DFT results

Q: What does r2SCAN give for a sheet of MoWS4?
A: The EA is 4.27 eV.

Q: What does PBE give for Ni3PtSi4 (Pmc21, orthorhombic) (+3% isotropic strain within the (001) plane)?
A: The first-shell Pt bond distance (max.) is 2.908 Å and the lattice strain Δd/d0 of the (001) planes is -3.077 %.

Q: What does PBEsol give for AlGaIn2SbAs3 (Cm, monoclinic) (uniaxial strain ε = -1.5% along [100])?
A: The first-shell Al bond distance (max.) is 2.546 Å and the mean ε_trans is 0.389 %.

Q: What does rigid-ion Morse (force field) give for tetragonal calcium titanate perovskite (uniaxial strain ε = -3% along [110])?
A: The volume is 11.1 Å3/atom.
Experiment gives unstrained CaTiO3 (I4/mcm) a volume of 11.76 Å³/atom (298 K, diffraction).

Q: What does GLLB-SC give for BaPbSn2O6 (P4/mmm) (+1% uniaxial strain along [001])?
A: The electron band mass is 0.28 m_0.

Q: What does PBEsol give for H4AsF (P63mc, hexagonal)?
A: The calculated band gap Eg is 4.98 eV.

Q: What does PW91 give for Ta2La3N3O4 (I-4m2, tetragonal) (under uniaxial strain of -2.25% in the [110] direction, other dimensions fixed)?
A: The DOS within ~0.4 eV of EF is 0.255 states/eV per atom.

Task: estimate the PBE result for GaInP2 (P3m1, trigonal).
Answer: ΔHf -0.28 eV per atom

Q: What does PBEsol give for layered alpha-lithium aluminate (-2.4% isotropic strain within the (0001) plane)?
A: The wavenumber of the lowest-lying optical phonon at the Brillouin zone centre (negative if imaginary) is 280.3 cm^-1, the average high-frequency dielectric constant is 3.080 and the static refractive index n(0) averaged over directions is 1.755.
In experiments on unstrained LiAlO2 (phase not stated), the refractive index is 1.624 (at 589 nm, in the basal plane).

Task: estimate the PBEsol result for α′-FeCo (under uniaxial strain of -3% in the [110] direction, other dimensions fixed).
Answer: DOS within ~0.2 eV of EF 0.749 states/eV per atom, average electron speed at the Fermi level 3.372 10⁵ m/s, spin polarization P close to the Fermi level -63.71 %, maximum atom-resolved spin moment 2.662 μB, energy relative to the unstrained structure 14.37 meV per atom and σ_uniaxial (tensile > 0) -12.71 GPa
In the lab, unstrained FeCo (Pm-3m) shows an ordered moment of 2.9 μB (for Fe, ordered alloy, neutron diffraction and magnetometer).

Task: estimate the PBE+D3(BJ) result for HgZnNCl (P3m1) (on the lattice of CdZnNCl) (remark: without LO-TO splitting).
Answer: highest Γ-point phonon frequency 564 cm^-1

Q: What does PET-MAD-S 1.6 (machine-learned potential) give for W6TaTi (Pmmm, orthorhombic)?
A: The wavenumber of the lowest-lying optical phonon at the Brillouin zone centre (negative if imaginary) is 117.9 cm^-1.